rhombohedral BiScN2 (R-3m, No. 166)
functional: r2SCAN+rVV10
remark: without LO-TO splitting
highest phonon wavenumber at q = 0 (without LO–TO splitting): 534 cm^-1

monoclinic lanthanum oxysulphate (La2O2(SO4)) (C2/c, No. 15)
functional: r²SCAN
remark: without LO-TO splitting
highest phonon wavenumber at q = 0 (without LO–TO splitting): 1147 cm^-1

orthorhombic CsKPtP2 (Cmcm, No. 63)
functional: r2SCAN+rVV10
remark: without LO-TO splitting
highest phonon wavenumber at q = 0 (without LO–TO splitting): 510 cm^-1

Ca(N3)2 (C2/m)
functional: r²SCAN
remark: without LO-TO splitting
highest phonon wavenumber at q = 0 (without LO–TO splitting): 2199 cm^-1

orthorhombic PaO(IO4) (Pna2_1, No. 33)
functional: PBEsol
remark: without LO-TO splitting
highest phonon wavenumber at q = 0 (without LO–TO splitting): 761 cm^-1

NaBr3 (R-3m)
functional: r²SCAN
remark: without LO-TO splitting
highest phonon wavenumber at q = 0 (without LO–TO splitting): 176 cm^-1

rhombohedral Ba2ThTiO6 (R-3, No. 148)
functional: r²SCAN
remark: without LO-TO splitting
highest phonon wavenumber at q = 0 (without LO–TO splitting): 759 cm^-1

SrTiN2 (P4/nmm)
functional: r²SCAN
remark: without LO-TO splitting
highest phonon wavenumber at q = 0 (without LO–TO splitting): 824 cm^-1

tetragonal LuPaO4 (P4/mmm, No. 123)
functional: r²SCAN
remark: without LO-TO splitting
highest phonon wavenumber at q = 0 (without LO–TO splitting): 638 cm^-1

orthorhombic PbBi2O3(TeO3) (Cmc2_1, No. 36)
functional: r²SCAN
remark: without LO-TO splitting
highest phonon wavenumber at q = 0 (without LO–TO splitting): 700 cm^-1

tetragonal SrTiO3 (I4/mcm)
functional: r²SCAN
remark: without LO-TO splitting
highest phonon wavenumber at q = 0 (without LO–TO splitting): 835 cm^-1
experimental value: SrTiO3 (cubic perovskite, Pm-3m): highest zone-centre phonon 544 cm⁻¹ (single crystal, 300 K, infrared ellipsometry)

orthorhombic Na2PtSe2 (Cmc2_1, No. 36)
functional: r2SCAN+rVV10
remark: without LO-TO splitting
highest phonon wavenumber at q = 0 (without LO–TO splitting): 234 cm^-1